Calculated properties

divanadium nitride (space group I41/amd, No. 141)
functional: hybrid DFT (HSE06)
DOS near EF (about ±0.2 eV): 0.632 states/eV per atom

WPt3 (space group P4/mmm), on the lattice of WNi3
functional: DFT (PBEsol)
DOS near EF (about ±0.2 eV): 0.544 states/eV per atom
Fermi velocity averaged over the Fermi surface: 6.533 10⁵ m/s

C15 ScAl2 (space group Fd-3m), on the lattice of UAl2
functional: hybrid DFT (HSE06)
DOS near EF (about ±0.2 eV): 0.488 states/eV per atom

Ni2AuZn (space group I4/mmm, No. 139), -2.25% equibiaxial strain in (001), other strain components zero
functional: DFT (PBEsol)
remark: doubtful: the average over energy may be far from the value at the Fermi level itself, and can even change the other way
DOS near EF (about ±0.2 eV): 0.838 states/eV per atom

CoIr3 (space group I4/mmm, No. 139), in the unit cell of CoPt3
functional: DFT (r2SCAN)
DOS near EF (about ±0.2 eV): 0.810 states/eV per atom
Fermi velocity averaged over the Fermi surface: 4.492 10⁵ m/s
spin polarisation in the vicinity of the Fermi level: -17.20 %
largest local spin magnetic moment μ_spin: 2.166 μ_B

Mg6Pt2Ag (space group P-3m1)
functional: DFT (r2SCAN)
DOS near EF (about ±0.2 eV): 0.338 states/eV per atom

PbZnSe2 (space group P4/mmm)
functional: DFT (r2SCAN)
DOS near EF (about ±0.2 eV): 0.188 states/eV per atom
Fermi velocity averaged over the Fermi surface: 7.370 10⁵ m/s

Co4RhAl5 (space group P4/mmm, No. 123)
functional: DFT-LDA
remark: doubtful
DOS near EF (about ±0.2 eV): 0.461 states/eV per atom

PdPt5 (space group C2/m, No. 12), pressurized to 2.5 GPa
functional: DFT (r2SCAN)
DOS near EF (about ±0.2 eV): 1.698 states/eV per atom

FeAlGe (space group P4/nmm)
functional: DFT (PBEsol)
DOS near EF (about ±0.2 eV): 0.642 states/eV per atom
GH: 78.16 GPa
E_Hill: 198.3 GPa
elastic stiffness c11: 255.1 GPa
elastic stiffness c12: 53.45 GPa
elastic stiffness c13: 97.58 GPa

uranium digermanide (space group Cmmm, No. 65)
functional: WC
DOS near EF (about ±0.2 eV): 1.617 states/eV per atom
spin polarisation in the vicinity of the Fermi level: 53.87 %
largest local spin magnetic moment μ_spin: 1.416 μ_B
measured: ordered moment = 1.48 μB (orthorhombic, for U)

Pt5Ni4Co (space group P4/mmm, No. 123), under +3.6% shear between [110] and [001]
functional: DFT (r2SCAN)
DOS near EF (about ±0.2 eV): 0.965 states/eV per atom
spin polarisation in the vicinity of the Fermi level: -61.24 %
largest local spin magnetic moment μ_spin: 2.140 μ_B

Zr4NiSi4 (space group C2/m, No. 12)
functional: AM05
DOS near EF (about ±0.2 eV): 0.559 states/eV per atom

CoN (space group F-43m)
functional: DFT (PBEsol)
DOS near EF (about ±0.2 eV): 0.705 states/eV per atom
Fermi velocity averaged over the Fermi surface: 5.068 10⁵ m/s

AuTl (space group Pnma, No. 62)
functional: r2SCAN+SOC
DOS near EF (about ±0.2 eV): 0.315 states/eV per atom

ordered Ba0.5Sr0.5HgP (space group P-3m1, No. 164)
functional: MS2
DOS near EF (about ±0.2 eV): 0.500 states/eV per atom

Co3Pd (space group P-6m2)
functional: DFT (PBEsol)
DOS near EF (about ±0.2 eV): 0.991 states/eV per atom
Fermi velocity averaged over the Fermi surface: 3.013 10⁵ m/s
spin polarisation in the vicinity of the Fermi level: -67.13 %
largest local spin magnetic moment μ_spin: 1.741 μ_B
magneto-crystalline anisotropy energy per atom (positive values indicate an easy axis): 0.099 meV per atom
magnetocrystalline anisotropy energy per unit volume (positive values favor an easy axis): 1.362 MJ/m³

NbVRu3Si2 (space group R3m, No. 160), +2% biaxial strain parallel to (0001)
functional: AM05
DOS near EF (about ±0.2 eV): 0.118 states/eV per atom

Cu2Al (space group C2/c, No. 15)
functional: DFT-LDA
DOS near EF (about ±0.2 eV): 0.292 states/eV per atom

ScNiAl2 (space group Cmcm, No. 63), +1.2% uniaxial strain parallel to [100]
functional: DFT (r2SCAN)
DOS near EF (about ±0.2 eV): 0.411 states/eV per atom
energy relative to the unstrained structure: 1.029 meV per atom
tension-positive uniaxial stress: 1.781 GPa

LaIrAs (space group I41md, No. 109), -4.5% [100] uniaxial strain, lateral dimensions fixed
functional: DFT (PBEsol)
remark: doubtful: the average over energy may be far from the value at the Fermi level itself, and can even change the other way
DOS near EF (about ±0.2 eV): 0.554 states/eV per atom

MoCu3 (space group P63/mmc), on the lattice of MoCo3
functional: TM
DOS near EF (about ±0.2 eV): 0.751 states/eV per atom

Sc2FeAl4Sn2 (space group I4/mmm, No. 139)
functional: HSEsol
DOS near EF (about ±0.2 eV): 0.236 states/eV per atom
GH: 49.08 GPa
E_Hill: 125.9 GPa
elastic stiffness c11: 194.1 GPa
elastic stiffness c12: 47.80 GPa
elastic stiffness c13: 48.43 GPa

CrPSiO (space group Pmc21, No. 26)
functional: vdW-DF2
remark: not the ground state
DOS near EF (about ±0.2 eV): 0.578 states/eV per atom
spin polarisation in the vicinity of the Fermi level: -31.40 %
largest local spin magnetic moment μ_spin: 3.521 μ_B

YbPd3B2 (space group P6/mmm)
functional: DFT-LDA
remark: doubtful: the average over energy may be far from the value at the Fermi level itself, and can even change the other way
DOS near EF (about ±0.2 eV): 1.703 states/eV per atom

TaCo (space group P4/nmm, No. 129), in the unit cell of TaRh
functional: SCAN+rVV10
DOS near EF (about ±0.2 eV): 0.702 states/eV per atom
Fermi velocity averaged over the Fermi surface: 3.118 10⁵ m/s
spin polarisation in the vicinity of the Fermi level: -43.62 %
largest local spin magnetic moment μ_spin: 1.635 μ_B

FeCo3Pd3 (space group Imm2, No. 44)
functional: DFT (PBEsol)
DOS near EF (about ±0.2 eV): 0.844 states/eV per atom
spin polarisation in the vicinity of the Fermi level: -68.31 %
largest local spin magnetic moment μ_spin: 2.806 μ_B

Cr3Au (space group Cmmm)
functional: DFT (r2SCAN)
remark: not the ground state; doubtful
DOS near EF (about ±0.2 eV): 0.866 states/eV per atom
Fermi velocity averaged over the Fermi surface: 3.403 10⁵ m/s

Rh4NiMn5 (space group P3m1, No. 156)
functional: r2SCAN+rVV10
DOS near EF (about ±0.2 eV): 0.900 states/eV per atom
spin polarisation in the vicinity of the Fermi level: 1.79 %
largest local spin magnetic moment μ_spin: 3.956 μ_B

FeGeOS (space group P4/nmm, No. 129)
functional: LDA (VWN)
DOS near EF (about ±0.2 eV): 0.722 states/eV per atom
spin polarisation in the vicinity of the Fermi level: -46.66 %
largest local spin magnetic moment μ_spin: 3.071 μ_B

ordered Nb2In0.5Ga0.5C (space group P-6m2, No. 187)
functional: DFT (r2SCAN)
DOS near EF (about ±0.2 eV): 0.430 states/eV per atom

BaCu2Al (space group R-3m, No. 166)
functional: HSE12s
DOS near EF (about ±0.2 eV): 0.485 states/eV per atom
Fermi velocity averaged over the Fermi surface: 6.299 10⁵ m/s